{"compound": "Sb2Se2Te", "space_group": "R3m", "method": "r²SCAN+rVV10", "cell volume per atom [Å³/atom]": 28.9, "experiment": "volume = 28.79 Å³/atom (diffraction)"}
{"compound": "LaNiGe", "space_group": "I41md", "system": "on the lattice of LaIrGe", "method": "SCAN+rVV10", "DOS within ~0.2 eV of EF [states/eV per atom]": 0.802}
{"compound": "Na4BaBi2", "space_group": "R-3m", "method": "DFT (PBEsol)", "remark": "doubtful: the gap is so narrow that the bands may be crossed or inverted", "calculated energy gap [eV]": 0.13}
{"compound": "CaGa2O4", "space_group": "P21/m", "method": "HSE06+BSE", "BSE refractive index at 589 nm": 1.952, "experiment": "CaGa2O4 (phase not stated): refractive index = 1.778 (at 589 nm, greatest principal value)"}
{"compound": "BeZn3SeTe3", "space_group": "Pmm2", "method": "DFT (PBEsol)", "remark": "without LO-TO splitting", "highest-frequency Γ mode without LO–TO splitting [cm^-1]": 458}
{"compound": "SrAl2C2", "space_group": "P-3m1", "method": "AFQMC", "atomization energy per atom [eV/atom]": 5.013}
{"compound": "VSi2", "space_group": "Fddd", "system": "(100) biaxial strain, ε = -1%", "method": "r2SCAN meta-GGA", "cell length a [Å]": 4.523, "cell parameter along the b axis [Å]": 7.880, "c [Å]": 8.281, "D_calc [g/cc]": 4.821, "average distance from each atom to its closest neighbor [Å]": 2.438, "d_min(V–first shell) [Å]": 2.460, "experiment": "unstrained VSi2 (CrSi2 type, P6222): density = 4.71 g/cm³ (X-ray)"}
{"compound": "BaAg2GeSSe3", "space_group": "P1", "system": "+1% strain applied along the [100] axis", "method": "r2SCAN meta-GGA", "softest optical mode frequency at q = 0 (negative if unstable) [cm^-1]": 35.63}
{"compound": "YInOSe2", "space_group": "P4/nmm", "method": "DFT (PBEsol)", "E_form [eV/atom]": -1.80}
{"compound": "SnPb5C2", "space_group": "I-4", "method": "HSE12s", "cell volume per atom [Å³/atom]": 27.1}
{"compound": "InAl5As6", "space_group": "R3", "method": "r²SCAN0", "calculated min. direct gap [eV]": 3.199}
{"compound": "AlBN2", "space_group": "Pmn21", "system": "pressure: 4 GPa", "method": "r2SCAN meta-GGA", "cell length a [Å]": 2.814, "cell parameter along the b axis [Å]": 5.002, "c [Å]": 4.489, "D_calc [g/cc]": 3.459, "average distance from each atom to its closest neighbor [Å]": 1.630, "d_min(N–first shell) [Å]": 1.542}
{"compound": "KNa2H2F", "space_group": "Amm2", "method": "DD-r²SCANH", "calculated energy gap [eV]": 6.71}
{"compound": "BaRa2PbF8", "space_group": "P4/mmm", "method": "r2SCAN meta-GGA", "cell volume per atom [Å³/atom]": 20.1}
{"compound": "Zr2Cu2GaAl", "space_group": "P-6m2", "method": "DFT (PBEsol)", "remark": "without LO-TO splitting", "highest-frequency Γ mode without LO–TO splitting [cm^-1]": 353}
{"compound": "Ca2WO5", "space_group": "C2/c", "method": "DFT (PBEsol)", "me* [m_e]": 0.99}
{"compound": "LaRhH6", "space_group": "R-3m", "method": "r2SCAN meta-GGA", "orientationally averaged effective hole mass (harmonic average) [m_e]": 0.423, "G_VRH [GPa]": 45.04, "Young's modulus E in the Hill approximation [GPa]": 111.4, "C11 [GPa]": 147.4, "C12 [GPa]": 39.74}
{"compound": "CuSiSO2", "space_group": "Pmc21", "system": "at 4 GPa", "method": "rMS-RPBEl", "DOS within ~0.2 eV of EF [states/eV per atom]": 0.294, "spin polarisation near the Fermi level [%]": -71.15}
{"compound": "BaCdPt2Al", "space_group": "I-4m2", "method": "r2SCAN meta-GGA", "E_form [eV/atom]": -0.74}
{"compound": "Ti4GaC2S", "space_group": "P-6m2", "method": "HSE06 hybrid DFT", "cell volume per atom [Å³/atom]": 12.9}
{"compound": "In5GaS8", "space_group": "I-4", "system": "at 8 GPa", "method": "PET-OMAD-S (machine-learned potential)", "remark": "doubtful: it relaxed to a cell whose proportions differ from the given one's by over 8%; without LO-TO splitting", "highest-frequency Γ mode without LO–TO splitting [cm^-1]": 307}
{"compound": "Ti3Co2Ga3", "space_group": "P-62m", "method": "DFT-LDA", "cell volume per atom [Å³/atom]": 13.6}
{"compound": "LaNiSiN", "space_group": "P4/nmm", "method": "DFT-LDA", "DOS within ~0.2 eV of EF [states/eV per atom]": 0.476}
{"compound": "SrSnS2", "space_group": "R-3m", "system": "on the lattice of SrPbS2", "method": "HSE06 hybrid DFT", "average distance from each atom to its closest neighbor [Å]": 2.999, "avg. NN distance at the Sn site (6 neighbors) [Å]": 2.992}